AM05 gives Ba2ScO3 (Immm) a V/N of 18.1 A^3/atom.
PET-OMAD-S (machine-learned potential) gives Al4P2AsSb (Amm2) (+1.5% biaxial strain in the (001) plane) a V/N of 23.3 A^3/atom.
When TaGe2 (P6222) is measured, the volume is 15.79 Å³/atom (diffraction). PET-OMat-S (machine-learned potential) predicts that TaGe₂ (I4/mcm) has a V/N of 18.3 A^3/atom.
MS0 gives Cs₂SrCaBr₆ (Fm-3m) a V/N of 40.4 A^3/atom.
PET-OMat-S (machine-learned potential) predicts that BaRhCoAs2 (I-4m2) has a V/N of 21.0 A^3/atom.
N12 predicts that ScAlWO₆ (P-31c) has a V/N of 10.2 A^3/atom.
r²SCAN predicts that NaCsTe (F-43m) has a V/N of 48.7 A^3/atom.
r2SCAN-L predicts that YZnCuSi₂ (I-4m2) has a V/N of 16.4 A^3/atom.
r2SCAN+rVV10 gives InBN₂ (P-4m2) (ε_biax = +0.75% in the (110) plane) a V/N of 10.0 A^3/atom.
SevenNet-l3i5 (machine-learned potential) predicts that GaB₂P₂Sb (P3m1) (at p = 10 GPa) has a V/N of 15.1 A^3/atom.
rVV10 gives HfSeTe (P3m1) a V/N of 28.6 A^3/atom.
Measurements on unstrained AuMg (Pm-3m) find a volume of 17.48 Å³/atom (diffraction). WC gives B2 AuMg (Pm-3m) (+0.75% biaxial strain in the (001) plane) a V/N of 17.7 A^3/atom.